Formula, Symmetry, Theory, Result, experiment
lithium permanganate (LiMnO₄), "Cmcm, no. 63", r2SCAN+U, magnetic moment per atom 0.00 μ_B/atom, -
ZnCo₄Fe₃O₈, "R3̄m, no. 166", r²SCAN, magnetic moment per atom 0.25 μ_B/atom, -
AuTe2Br, Cmcm, r2SCAN+rVV10, magnetic moment per atom 0.00 μ_B/atom, -
LiCa2In, Cmcm, r²SCAN, formation energy -0.34 eV per atom, -
FeNiP, P4/nmm, r2SCAN+rVV10, cell volume per atom 11.3 A^3/atom, -
NaYBe₂F₈, "I4̄m2, no. 119", HSE06, formation energy -3.66 eV per atom, -
MnGeTe₃, "R3m, no. 160", r2SCAN+rVV10, ρ_calc 6.30 g/cm³; decomposition energy ΔEd (compound minus competing phases) 11 meV atom⁻¹; E_coh 3.27 eV per atom; DOS at the Fermi level 0.34 per eV per atom, -
Cs2ZrF6, P-3m1, r²SCAN, magnetic moment per atom 0.00 μ_B/atom, -
Ba2SnOS3, Ama2, HSE06, "calculated smallest direct band-gap energy Eg,dir 3.15 eV", -
NaCl-type yttrium antimonide, -, HSE06, formation energy -1.38 eV per atom, "formation enthalpy -249.3 kJ/mol, or -1.292 eV/atom (powder, high-temperature direct synthesis calorimetry)"
CsSrMn₂Sb₄, "P4mm, no. 99", r²SCAN, largest atomic magnetic moment 4.11 μB; saturation magnetisation μ_0M_s 0.00 T; abs(P(EF)) 0.0 %; E(lowest non-FM order) − E(FM) -253 meV per magnetic atom, -
NiSi2, Fm-3m, r²SCAN, shear modulus μ 58 GPa; elastic modulus (E) 156 GPa, -